r²SCAN predicts that spinel Ni3O4 (+1% biaxial strain in the (001) plane) has a density of states N(E) averaged over approximately EF ± 0.4 eV of 0.612 states/eV per atom, a ΔE vs. the undeformed cell of 1.298 meV/atom and a ⟨σ∥⟩ (tension positive) of 2.129 GPa.
When CaF2 (Fm-3m) is measured, the volume is 13.59 Å³/atom (298 K, diffraction). AM05 gives fluorite CaF2 a cell volume per atom of 13.5 Å3/atom.
GFN1-xTB (tight binding) predicts that WMo2ReS8 (Imm2) (+2.4% biaxial strain in the (010) plane) (remark: doubtful: it relaxed to a cell whose proportions differ from the given one's by over 8%) has a cell volume per atom of 18.2 Å3/atom.
PBE+D3(BJ) gives MgHgBr4 (P-4m2, No. 115) a cell volume per atom of 32.2 Å3/atom.
PBE+U predicts that Ca2InVO6 (C2/m, No. 12) has a cell volume per atom of 12.3 Å3/atom.
GGA-PBE predicts that B2 CoGa (+2% biaxial strain in the (110) plane) has a lowest optical phonon frequency at Γ (imaginary shown as negative) of 193.9 cm⁻¹.
PET-OMat-S (machine-learned potential) gives GeTiCSn (Pmm2, No. 25) (remark: without LO-TO splitting) a highest-frequency Γ mode without LO–TO splitting of 578 cm⁻¹.
r2SCAN+D3(BJ) predicts that Ga4TeSe3 (P3m1, No. 156) (+1% uniaxial strain along [0001], other dimensions held) has an electron band mass of 0.13 m₀.
vdW-DF-cx gives WC-type MoN (+2.4% biaxial strain in the (0001) plane) (remark: without LO-TO splitting) a highest-frequency Γ mode without LO–TO splitting of 484 cm⁻¹.
Measurements on BaTiO3 (Pm-3m) find a band gap of 3.41 eV (thermal gap from high-temperature equilibrium conductivity (above 600 C), conductivity minimum vs PO2). GW (G₀W₀@PBE) predicts that cubic BaTiO3 has a calculated band gap of 3.11 eV.
r2SCAN+rVV10 gives NiSi (Pmmn, No. 59) a density of states N(E) averaged over approximately EF ± 0.2 eV of 0.254 states/eV per atom and an average electron speed at the Fermi level of 6.180 10⁵ m/s.
GGA-PBEsol gives Mn2Cu3 (C2/m, No. 12) (+2% biaxial strain in the (001) plane) a longest Cu–X distance (X = first-shell neighbor) of 2.707 Å and a strain perpendicular to the (001) plane of -2.319 %.
PET-OMAD-S (machine-learned potential) gives RuRh (P2/m, No. 10) a cell volume per atom of 13.4 Å3/atom.
GFN1-xTB (tight binding) predicts that Ga2TiO5 (C2/c, No. 15) (+0.8% uniaxial strain along [010]) has a ΔE vs. the undeformed cell of 0.396 meV/atom and a tension-positive uniaxial stress of 1.584 GPa.
GGA-PBEsol predicts that hcp Sc (+1.5% biaxial strain in the (10-10) plane) has a density of states N(E) averaged over approximately EF ± 0.2 eV of 2.000 states/eV per atom, an average electron speed at the Fermi level of 2.329 10⁵ m/s, a ΔE vs. the undeformed cell of 4.009 meV/atom and a ⟨σ∥⟩ (tension positive) of 1.631 GPa.
Experimentally, unstrained Cu3SbS4 (I-42m) has a volume of 19.49 Å³/atom (diffraction). GGA-PBEsol gives famatinite Cu3SbS4 (+1.5% biaxial strain in the (001) plane) a cell volume per atom of 19.2 Å3/atom.